With PET-MAD-S 1.6+D3(BJ) (machine-learned potential), we obtain for CdZnSSe (P3m1) an E_form of -0.81 eV/atom. Calculations on Si2GeSn (R3m) (+2.4% uniaxial strain parallel to [1-100]) with DFT-LDA (remark: without LO-TO splitting) yield an ω_max(Γ) of 385 cm^-1. Calculations on Cu3AsSe4 (I-42m) (+1.5% uniaxial strain parallel to [100]) with DFT (r2SCAN) yield a density of states within about 0.2 eV of the Fermi energy of 0.259 states/eV per atom, a strain energy per atom of 0.675 meV per atom and an axial stress under uniaxial loading (tensile positive) of 0.713 GPa. Calculations on DyBi2O4Cl (P4/mmm) with DFT (r2SCAN) yield a magnetic moment per atom of 0.62 μB/atom. With DFT (PBE), we obtain for Co21B6Sn2 (Fm-3m) a highest spin moment of any atom of 1.750 μ_B. Calculations on PbSn4Se5 (I4/mmm) (ε_biax = +1.2% in the (001) plane) with DFT (PBEsol) yield a unit-cell edge length a of 4.277 angstrom, a cell length c of 29.84 angstrom, a mass density of 6.551 g cm⁻³, a mean nearest-neighbour (NN) spacing of 2.964 angstrom, a smallest first-neighbour distance of tin of 2.944 angstrom and a longest Sn–X distance (X = first-shell neighbor) of 3.025 angstrom. With PET-OMat-S (machine-learned potential), we obtain for Ti3P2S3 (P-62m) a lowest q = 0 optical phonon frequency ν_opt (minus sign if imaginary) of 41.61 cm^-1. With DFT (PBEsol), we obtain for a sheet of HfSn2S5Se (biaxial in-plane strain ε = +1.2%) a calculated band gap of 0.55 eV. Calculations on Li8CoSe6 (P63cm) with DFT (PBE) (remark: not the ground state) yield a mass density of 3.139 g cm⁻³, a mean nearest-neighbour (NN) spacing of 2.482 angstrom, a unit-cell edge length a of 7.142 angstrom, a cell length c of 14.09 angstrom and an average distance from the Se site to its first coordination shell of 2.558 angstrom. With DFT (PBE), we obtain for YScAl2O6 (P-3m1) (keeping the YLuAl2O6 lattice) a calculated band gap of 3.58 eV. Calculations on La2TaNbO8 (P2) (+0.5% uniaxial strain parallel to [001]) with PBE0 yield a calculated lowest direct bandgap of 6.042 eV. With r²SCAN+rVV10, we obtain for Li6CoMnN4 (I222) (ε_biax = +0.75% in the (001) plane) (remark: doubtful) a density of states within about 0.4 eV of the Fermi energy of 0.406 states/eV per atom. With HSE06@PBE, we obtain for CaCdO2 (P4/mmm) (ε_biax = +2.4% in the (001) plane) a calculated band gap of 1.47 eV. Measurements on unstrained Cd0.5Ca0.5O (alloy, Fm-3m) find an optical gap of 2.83 eV. With DFT (PBEsol), we obtain for carborundum (Cm) a calculated band gap of 0.46 eV. Experiment gives SiC (2H, P63mc) a band gap of 3.2 eV. With DFT (PBE), we obtain for Mn2Ta2O7 (Fd-3m) (no spin) an atomic volume of 10.3 Å3/atom. With DFT (PBE), we obtain for Ti3VO8 (P-4m2) a magnetic moment per atom of 0.08 μB/atom. Calculations on NbMo (Pm-3m) with PET-MAD-S 1.6 (machine-learned potential) yield a bulk modulus K of 151 GPa. Calculations on HfSnO4 (P-4m2) with PBE0@PBE yield a calculated lowest direct bandgap of 4.371 eV. With SevenNet-l3i5 (machine-learned potential), we obtain for MoRu2Al (Fm-3m) a bulk modulus K of 253 GPa. Calculations on Cd3ZnSe2Te2 (Cm) (under uniaxial strain of -3% in the [001] direction, other dimensions fixed) with DFT-LDA yield a calculated lowest direct bandgap of 0.534 eV. Calculations on FeNiB (Ima2) with DFT (PBEsol) yield a unit-cell edge length a of 4.187 angstrom, a lattice constant b of 4.989 angstrom, a cell length c of 4.958 angstrom, a mass density of 8.040 g cm⁻³, a mean nearest-neighbour (NN) spacing of 2.113 angstrom and a smallest first-neighbour distance of iron of 2.125 angstrom. With RPBE, we obtain for B2 AlRu (Pm-3m) an atomic volume of 13.8 Å3/atom. When it is measured, the volume is 13.39 Å³/atom (diffraction). With DFT (r2SCAN), we obtain for cubic barium titanium oxide a unit-cell edge length a of 3.998 angstrom, a mass density of 6.061 g cm⁻³, a mean nearest-neighbour (NN) spacing of 2.164 angstrom and a minimum pair distance r_min around Ti sites of 1.999 angstrom. As measured, it has a = 3.996 Å (cubic perovskite) and a density of 6.02 g/cm³ (cubic). With PBE+D3(BJ), we obtain for LiAuTe (Fddd) an average electron effective mass of 0.37 m_e.